According to SOGGA11, Sc2ZrPt3 (#71) has an average volume per atom of 19 Å³ per atom.
According to rev-vdW-DF2, BaTlSb (#36) has an average volume per atom of 40 Å³ per atom.
At the HISS level, W2RuAl (#65) shows an average volume per atom of 15 Å³ per atom.
At the PBEsol level, TiMo2Si2C5 (R3m) (+2% biaxial strain in the (0001) plane) shows an average volume per atom of 12 Å³ per atom.
At the LDA level, CuCOBr (#31) shows an average volume per atom of 18 Å³ per atom.
At the r2SCAN+rVV10 level, PdO2 (#164) shows an average volume per atom of 11 Å³ per atom.
At the SG4 level, Si (#206) (-1.5% uniaxial strain along [001]) shows an average volume per atom of 17 Å³ per atom. Experimentally, unstrained Si (Ia-3) has a volume of 18.26 Å³/atom (diffraction).
At the rVV10 level, AsP3 (#1) shows an average volume per atom of 21 Å³ per atom.
According to r²SCAN, LaSc3Se4O4 (#5) has an average volume per atom of 17 Å³ per atom.
At the r2SCAN+D3(BJ) level, CaZnAsI (#166) shows an average volume per atom of 27 Å³ per atom.
At the MACE-MPA-0 (machine-learned potential) level, BaSrCa2S8 (#3) shows an average volume per atom of 26 Å³ per atom.
According to r²SCAN, LiYSe2 (#141) has an average volume per atom of 23 Å³ per atom.
According to PET-OMAD-S (machine-learned potential), TiSiC2 (#31) has an average volume per atom of 12 Å³ per atom.
At the MACE-MPA-0 (machine-learned potential) level, Fe2CoNiPd4P4 (#121) shows an average volume per atom of 13 Å³ per atom.
At the r²SCAN level, HfZr3O8 (Pmm2) shows an average volume per atom of 21 Å³ per atom.
According to vdW-DF-cx, HfZr3Pd2 (P4mm) has an average volume per atom of 19 Å³ per atom.
According to HISS, Au3CoNi2O6 (#12) (remark: not the ground state; doubtful) has an average volume per atom of 11 Å³ per atom.
At the HSE03 level, L11 PtCu (R-3m) (+1.5% biaxial strain in the (11-20) plane) shows an average volume per atom of 14 Å³ per atom.
At the rVV10 level, Ca3At4I2 (#2) shows an average volume per atom of 42 Å³ per atom.
At the r²SCAN level, TlInSeCl6 (I-4) (-2.4% uniaxial strain along [001]) shows an average volume per atom of 27 Å³ per atom.
At the Stillinger-Weber (force field) level, CdHg3SSeTe2 (Cm) shows an average volume per atom of 30 Å³ per atom.
According to PBEsol, PtAl7 (#2) has an average volume per atom of 15 Å³ per atom.
According to r²SCAN, Ca4SbTe2Cl (I4/mmm) has an average volume per atom of 31 Å³ per atom.
At the PET-OMat-S (machine-learned potential) level, TaNb2As5 (#36) shows an average volume per atom of 20 Å³ per atom.